{"compound": "Ge4S2SeTe", "space_group": "Pm", "method": "DFT-PBEsol", "calculated maximum gap around the Fermi energy [eV]": 0.709, "calculated ε(lowest unoccupied) − ε(highest occupied) [eV]": 0.709}
{"compound": "Co", "space_group": "Fm-3m", "method": "MEAM (force field)", "polycrystalline longitudinal sound velocity [km s⁻¹]": 5.946, "transverse wave speed cT in a polycrystalline solid [km s⁻¹]": 3.162, "θD from the mean sound velocity [K]": 472.2, "observed": "Debye temperature 410 K (cubic); Co (P63/mmc): longitudinal speed of sound 5.827 km/s (298 K), transverse speed of sound 3.1 km/s (293 K)"}
{"compound": "α-quartz SiO2", "system": "(0001) face, t_film = 9.1 Å", "method": "DFT-PBE", "IP [eV]": 8.36, "observed": "SiO2 (amorphous): ionisation energy 9.4 eV"}
{"compound": "ZnBi", "space_group": "Pbca", "system": "(010) surface, 4.1 Å film", "method": "MACE-MPA-0 (machine-learned potential)", "surface energy σ [J m⁻²]": 0.22}
{"compound": "rock-salt NbC", "space_group": "Fm-3m", "system": "(001) face, t_film = 11.2 Å", "method": "DFT-r2SCAN", "remark": "doubtful: it includes the strain energy of another functional's geometry", "surface energy σ [J m⁻²]": 1.56, "observed": "NbC (Fm-3m): mean surface energy 2.35 J/m²"}
{"compound": "A15 Mo3Ga", "space_group": "Pm-3n", "method": "DFT-PBE", "unit cell dimension a [angstrom]": 4.959, "observed": "a = 4.943 Å (β-W type)"}
{"compound": "BaAg2SnSe4", "space_group": "I222", "system": "(001) surface, 12.9 Å film", "method": "HSE06@PBE", "calculated lowest direct bandgap [eV]": 1.411}
{"compound": "SnO2", "space_group": "P3221", "method": "optB88-vdW", "mean atomic volume [Å^3/atom]": 16.0, "observed": "SnO2 (P42/mnm): volume 11.92 Å³/atom (diffraction)"}
{"compound": "TiGa3O6", "space_group": "R3", "method": "MACE-MPA-0 (machine-learned potential)", "ΔEf [eV atom⁻¹]": -2.22}
{"compound": "HfWN2", "space_group": "P-6m2", "system": "O substituting for N, 1 in 18", "method": "DFT-r2SCAN", "DOS near EF (about ±0.4 eV) [states/eV per atom]": 0.205}
{"compound": "Ruddlesden–Popper Sr3Ti2O7", "method": "DFT-PBEsol", "calculated maximum gap around the Fermi energy [eV]": 1.860, "calculated ε(lowest unoccupied) − ε(highest occupied) [eV]": 1.860, "observed": "band gap 3.2 eV (layered perovskite)"}
{"compound": "MnCo", "space_group": "Pm-3m", "system": "(110) surface, 4.0 Å film", "method": "optB86b-vdW", "work function Φ [eV]": 4.86}
{"compound": "Ga2GeSe", "space_group": "R3m", "method": "PBE+D3(BJ)", "DOS near EF (about ±0.4 eV) [states/eV per atom]": 0.160}
{"compound": "ordered Sb2Se1.5Te1.5", "space_group": "C2/m", "method": "SevenNet-0 (machine-learned potential)", "ΔEf [eV atom⁻¹]": -0.21}
{"compound": "RuNiAl2", "space_group": "P4/mmm", "system": "(110) face, t_film = 6.3 Å", "method": "DFT-PBEsol", "DOS near EF (about ±0.2 eV) [states/eV per atom]": 0.490}
{"compound": "Rh2CoNiAl4", "space_group": "P4/mmm", "system": "neutral Al-on-Co antisite, 32-atom cell, from the pure elements", "method": "PET-OMat-S (machine-learned potential)", "formation enthalpy [eV]": 1.40}
{"compound": "CrSi2", "space_group": "I4/mmm", "system": "(110) surface, 10.8 Å film", "method": "DFT-PBEsol", "remark": "doubtful", "surface energy σ [J m⁻²]": 2.30}
{"compound": "CdSnMoO6", "space_group": "P312", "system": "(11-20) surface, 10.7 Å film", "method": "PET-OMat-S (machine-learned potential)", "surface energy σ [J m⁻²]": 0.84}
{"compound": "GeSb2S2Te2", "space_group": "R3m", "system": "2D sheet, layer number N = 1", "method": "DFT-HSE06", "calculated lowest direct bandgap [eV]": 1.200}
{"compound": "Ti6Si6C11As", "space_group": "Cm", "system": "distant dopant pair", "method": "DFT-PBE", "remark": "doubtful: it includes the strain energy of another functional's geometry", "energy change ΔE on forming the pair from isolated defects [eV]": -1.138}
{"compound": "AuCuSn2", "space_group": "P-3m1", "system": "(10-10) surface, 7.3 Å film", "method": "DFT-PBEsol", "surface energy σ [J m⁻²]": 0.86}
{"compound": "PtNiSi2", "space_group": "Pmc21", "system": "(010) face, t_film = 11.6 Å", "method": "PET-OMat-S (machine-learned potential)", "surface energy σ [J m⁻²]": 1.83}
{"compound": "TiO2", "system": "thin film exposing the (100) face, around 14 Å in thickness", "method": "DFT-PBE", "IP [eV]": 7.56}
{"compound": "CoAg3", "space_group": "Pm-3m", "method": "DFT-PBE", "remark": "not the ground state", "Poisson's ratio (Voigt–Reuss–Hill average)": 0.353, "polycrystalline longitudinal sound velocity [km s⁻¹]": 3.808, "transverse wave speed cT in a polycrystalline solid [km s⁻¹]": 1.815, "θD from the mean sound velocity [K]": 238.9}
{"compound": "Cu2O", "space_group": "Pn-3m", "system": "(111) surface, 5.0 Å film", "method": "PBE+U", "calculated lowest direct bandgap [eV]": 0.976, "observed": "bulk Cu2O (cuprite, Pn-3m): band gap 2.06 eV"}
{"compound": "CdHgSe2", "space_group": "P3m1", "system": "(11-20) surface, 4.3 Å film", "method": "PET-OMAD-S (machine-learned potential)", "surface energy σ [J m⁻²]": 0.21}
{"compound": "Cd2Zn2SnGe3O12", "space_group": "R3", "method": "MACE-MPA-0 (machine-learned potential)", "ΔEf [eV atom⁻¹]": -1.62}
{"compound": "MnP-type NiSi", "space_group": "Pnma", "system": "(001) face, t_film = 5.5 Å", "method": "vdW-DF-cx", "work function Φ [eV]": 4.44, "observed": "NiSi (Pnma): work function 4.82 eV"}
{"compound": "CdZn2O3", "space_group": "Imm2", "system": "(010) face, t_film = 15.3 Å", "method": "DFT-PBE", "IP [eV]": 6.06}
{"compound": "HfZrSi2O8", "space_group": "I-4m2", "system": "neutral Si vacancy (site 1 of 2), 36-atom cell, from the pure elements", "method": "MACE-MPA-0 (machine-learned potential)", "formation enthalpy [eV]": 14.39}
{"compound": "ordered In0.5Al0.5N", "space_group": "I-42d", "system": "(110) face, t_film = 10.0 Å", "method": "DFT-PBEsol", "surface energy σ [J m⁻²]": 1.92}
{"compound": "CuSnS2", "space_group": "P4mm", "system": "sheet, 3 layers", "method": "DFT (LDA)", "DOS near EF (about ±0.2 eV) [states/eV per atom]": 0.420}